LDA gives Al<sub>2</sub>PAs [P-4m2] (uniaxially strained by +2.4% along [001]) a calculated smallest direct gap of 1.385 eV.
HSE06 gives WSnO4 [Pnna] (remark: doubtful: two programs disagree under PBEsol) a calculated band gap of 2.39 eV. Experiment gives it a band gap of 1.7 eV (α, orthorhombic).
HSE06+D3 predicts that alpha-platinum dioxide [P-3m1] has a calculated smallest direct gap of 3.692 eV.
HSEsol gives Y<sub>3</sub>TaO<sub>7</sub> [C222<sub>1</sub>] a volume of 12.9 Å³/atom. Experimentally, Y3TaO7 (C2221) has a volume of 13.17 Å³/atom (diffraction).
r2SCAN gives NaKAuP [Ama2] a density of 4.790 g/cm³, a mean distance to the nearest neighbour of 2.746 Å, a lattice constant a of 6.068 Å, a lattice constant b of 7.165 Å, a lattice constant c of 9.250 Å and a mean distance from the Na site to its 15 nearest neighbours of 3.518 Å.
PBEsol predicts that SrPbTi<sub>2</sub>SnO<sub>8</sub> [Cm] has a static dielectric constant of 37.6.
PBEsol predicts that Co<sub>2</sub>Ni<sub>2</sub>GeSi [P4mm] has a formation energy of -0.31 eV/atom.
PBEsol gives barium thiosilicate [P2<sub>1</sub>/m] a shear modulus (Hill average) of 18.37 GPa, a Young's modulus (Hill average) of 46.39 GPa, a Poisson's ratio (Hill average) of 0.263, a longitudinal speed of sound in a polycrystal of 3.808 km/s and a transverse speed of sound in a polycrystal of 2.161 km/s.